DFT results

Pt$_3$Au$_2$Ag (space group Amm2), (010) surface, 6.9 Å thick film by DFT-PBEsol -> mean nearest-neighbour distance 2.653 Å, film thickness measured between the outermost atomic centers 5.711 Å, smallest interatomic separation 2.548 Å
B20 ruthenium monosilicide by HSE06@PBE -> calculated largest gap near E$_F$ 0.806 eV, calculated E$_{LUMO}$ − E$_{HOMO}$ 0.806 eV; vs experiment: band gap 0.26 eV (electrical transport)
FeB-type YNi (space group Pnma), (001) surface, 8.2 Å film by DFT-PBE -> density of states N(E) averaged over approximately E$_F$ ± 0.2 eV 0.757 states/eV per atom
In4AlP3As2 (space group R3m), (11-20) surface, 8.2 Å film by DFT (LDA) -> ionization potential (IP) 5.37 eV